crystal; symmetry; theory; volume per atom [Å³ per atom]; experimental value
K2Ba2Fe3Ru5As4P4; P1; r²SCAN; 20.7; -
Nb5B3; P2/m; r²SCAN; 13.1; -
rock-salt barium sulfide; Fm-3m; r²SCAN+rVV10; 32.6; volume = 32.58 Å³/atom (diffraction)
Sc2SbTe5; C2/m; r²SCAN+rVV10; 31.4; -
YW4B; I-4m2; r²SCAN; 16.3; -
CoSn2O6; P-1; r²SCAN+U+rVV10; 11.4; -
Pt2Au2ZrO5; R3m; r²SCAN; 14.1; -
HgAs2O6; P-31m; r²SCAN+rVV10; 11.4; volume = 11.28 Å³/atom (293 K, diffraction)
ScTiRuO6; Pmn2_1; r²SCAN+U; 11.2; -
C4P2F12; P-1; r²SCAN+rVV10; 12.9; -
Cr2W2O9; Pmmn; r²SCAN; 13.6; -
Ba2Pd; P-3m1; optB86b-vdW; 43.6; -